crystal  symmetry  case  experiment  functional  remark  result
ordered In0.5Ga0.5S  P-6m2  (0001) in-plane biaxial strain of +3%  -  PBE0@PBE  -  calculated minimum direct band gap 1.910 eV
RuCuNb2  P4/mmm  -  -  PET-OMat-S (machine-learned potential)  without LO-TO splitting  highest phonon wavenumber at q = 0 (without LO–TO splitting) 220 1/cm
strontium zirconate (SrZrO3)  P4mm  P = 9 GPa  -  PBE0@PBE  -  calculated VBM–CBM gap 6.04 eV
ordered In0.75Al0.25P0.5As0.5  R3m  keeping the Ga3AlP2As2 lattice  -  TPSS  -  direction-averaged hole mass m_h (harmonic mean) 0.223 m0
ordered Mg0.5Zn0.5F2  Cmmm  -  -  SevenNet-l3i5 (machine-learned potential)  without LO-TO splitting  highest phonon wavenumber at q = 0 (without LO–TO splitting) 489 1/cm
ordered MgSe0.25Te0.75  P3m1  -  -  RPBE  -  calculated VBM–CBM gap 2.06 eV
InBi2SbTe6  -  atomically thin sheet, biaxial in-plane strain ε = +1%  -  rSCAN  doubtful  valence band maximum below the vacuum level 5.43 eV
ordered Cd0.5Zn0.5S  P-4m2  (110) in-plane biaxial strain of +0.5%  -  PBE+D3  -  E(ε) − E(0) 0.192 meV/atom; mean in-plane stress (negative in compression) 0.330 GPa
ordered Ba0.5Sr0.5Hf0.5Zr0.5O3  P2/m  P = 2 GPa  -  DFT (r2SCAN)  -  average volume per atom 14.2 A^3/atom
ordered PbSnS1.5Se0.5  R3m  under +5.4% shear between [0001] and [1-100]  -  PET-MAD-S 1.6 (machine-learned potential)  -  E(ε) − E(0) 8.130 meV/atom; shear stress 1.803 GPa
Cd2AsCl  R3m  -  -  PET-OMat-S (machine-learned potential)  -  ΔH_f -0.46 eV per atom
VTaS5  Pm  -  -  DFT-PBEsol  -  ΔH_f -0.55 eV per atom
NaCl-type strontium selenide  -  -  volume 30.23 Å³/atom (diffraction)  SevenNet-l3i5+D3(BJ) (machine-learned potential)  -  average volume per atom 30.1 A^3/atom
Ge2SiN4  Pm  -  -  DFT (LDA)  -  average volume per atom 11.5 A^3/atom
Zn3Cd4BeTe8  Pm  (100) in-plane biaxial strain of -2%  -  PBE+D3(BJ)  -  calculated VBM–CBM gap 1.36 eV
simple cubic tin  -  -  Sn (β (white, tetragonal), I41/amd): density 7.298 g/cm³  DFT-PBE  -  density ρ 6.697 g/cm3; nearest-neighbor distance averaged over all atoms 3.088 Å; a-axis lattice constant 3.088 Å; mean Sn-site bond distance (CN = 6) 3.088 Å